K6HgS4 (P63mc): calculated and measured properties

Volume: calculated: HSEsol 29.37 Å³/atom; r2SCAN+rVV10 29.59 Å³/atom | experiment: 29.95 Å³/atom (diffraction)